DFT results

* hexagonal MnCoGe: BEEF-vdW magnetization M 1.10 Bohr magnetons per atom [measured: net moment = 0.927 μB/atom]
* SrLaFe (Cmcm): DFT-r2SCAN magnetization M 0.62 Bohr magnetons per atom
* LaMnSbO6 (P312, no. 149): mBJ magnetization M 0.33 Bohr magnetons per atom
* MnGa4 (Im-3m, no. 229), at 4 GPa: WC magnetization M 0.00 Bohr magnetons per atom
* Sr2FeO2F2 (I4/mmm, no. 139), -3.6% uniaxial strain along [110]: PBEsol+SOC magnetization M 0.46 Bohr magnetons per atom
* AgCuFe2O4 (P-6m2): AM05+SOC magnetization M 0.26 Bohr magnetons per atom
* CuAg2Ni3O6 (C2/m): DFT-PBEsol magnetization M 0.18 Bohr magnetons per atom
* LiFeF4 (Cmmm, no. 65), -0.8% uniaxial strain along [100]: r2SCAN+rVV10 magnetization M 0.00 Bohr magnetons per atom
* Fe2In3 (P-3m1, no. 164): DFT-PBEsol magnetization M 0.85 Bohr magnetons per atom
* Ta2CrTiMn2 (C2/m, no. 12): PBEsol+SOC magnetization M 0.23 Bohr magnetons per atom
* AgCoPd2As2 (P-4m2, no. 115), on the lattice of RhCoPd2As2: r2SCAN+rVV10 magnetization M 0.24 Bohr magnetons per atom
* L21 TaNi2Al, on the lattice of HfNi2Al: DFT-HSE06 magnetization M 0.03 Bohr magnetons per atom
* AgNi2VS4 (P-42m, no. 111): DFT-r2SCAN magnetization M 0.25 Bohr magnetons per atom
* MoGaO3 (P21/m): PBEsol+SOC (remark: not the ground state) magnetization M 0.60 Bohr magnetons per atom
* NiV2O6 (C2/m): rMS-RPBEl magnetization M 0.22 Bohr magnetons per atom
* CoAlGe (P4/nmm, no. 129): OFR2 magnetization M 0.17 Bohr magnetons per atom